According to LAK, Sn6Si3C (I-4m2) (4 GPa) has a calculated energy band gap of 0.00 eV. At the SG4 level, β′-RuTa (ε_[001] = -0.75%, uniaxial) shows a cell volume per atom of 15.5 Å³ per atom. In experiments on unstrained RuTa (P4/mmm), the volume is 15.79 Å³/atom (diffraction). At the HSE06 level, YPd5Al4 (P4/mmm) (-0.75% uniaxial strain along [100]) (remark: doubtful) shows a density of states within about 0.2 eV of the Fermi energy of 0.313 states/eV per atom. At the r2SCAN level, Pd15Nb2HfSi3 (Cmmm) (ε_[010] = +1.6%, uniaxial) shows an a of 5.572 Å, a unit cell dimension b of 17.08 Å, a c lattice constant of 6.819 Å, a density ρ of 10.47 g/cm³, a mean nearest-neighbour distance of 2.549 Å and a shortest Si nearest-neighbour distance of 2.452 Å. According to r2SCAN, Sc2MgSiSe6 (R-3) has a density ρ of 4.488 g/cm³, a mean nearest-neighbour distance of 2.557 Å, an a of 6.671 Å, a c lattice constant of 17.75 Å and a ⟨d⟩ from the Sc site to its 6 NNs of 2.710 Å. At the SOGGA level, Zn8HgMgSe6Te4 (C2) shows a cell volume per atom of 25.3 Å³ per atom. According to r2SCAN, CsCuBr2I (I4/mmm) (remark: doubtful: the gap is so narrow that the bands may be inverted) has a directional harmonic mean hole mass ⟨1/m_h*⟩⁻¹ of 0.359 m_0. At the PET-MAD-S 1.6 (machine-learned potential) level, GaRu2La (Cmcm) (remark: doubtful: it relaxed to a cell whose proportions differ from the given one's by over 8%) shows a cell volume per atom of 20.0 Å³ per atom. According to N12, ordered Al0.25In0.75N (Amm2) has a cell volume per atom of 14.5 Å³ per atom. According to PBEsol, SnCa2Sr4GeSe8 (C2/m) (strained +3.6% in shear between [001] and [010]) (remark: doubtful) has an average electron effective mass of 0.29 m_0. According to PBEsol, V3CoN2 (P63/mmc) (on the lattice of V3ZnN2) has a net magnetization of 0.19 μB per atom. According to SevenNet-l3i5 (machine-learned potential), AuAg7Ca2P4 (Pm) (biaxially strained by -1.2% in the (001) plane) has a cell volume per atom of 19.0 Å³ per atom. At the HSE06+D3(BJ) level, Ge3TeSSe4 (P3m1) shows a density of states within about 0.2 eV of the Fermi energy of 0.179 states/eV per atom. At the r2SCAN level, Cr (Im-3m) (-0.5% biaxial strain in the (001) plane) (remark: doubtful: two programs disagree under PBEsol) shows an imaginary refractive index (589 nm) of 4.070 and an imaginary refractive index (193 nm) of 2.510. At the GAM level, SrPbF6 (R-3) shows a calculated minimum direct energy gap of 3.613 eV. According to r2SCAN, Ta3Cr5 (Cmmm) (-1.5% uniaxial strain along [010]) has a density of states within about 0.2 eV of the Fermi energy of 0.698 states/eV per atom, a strain energy of 1.838 meV/atom and a longitudinal stress in uniaxial tension (+) or compression (−) of -2.666 GPa.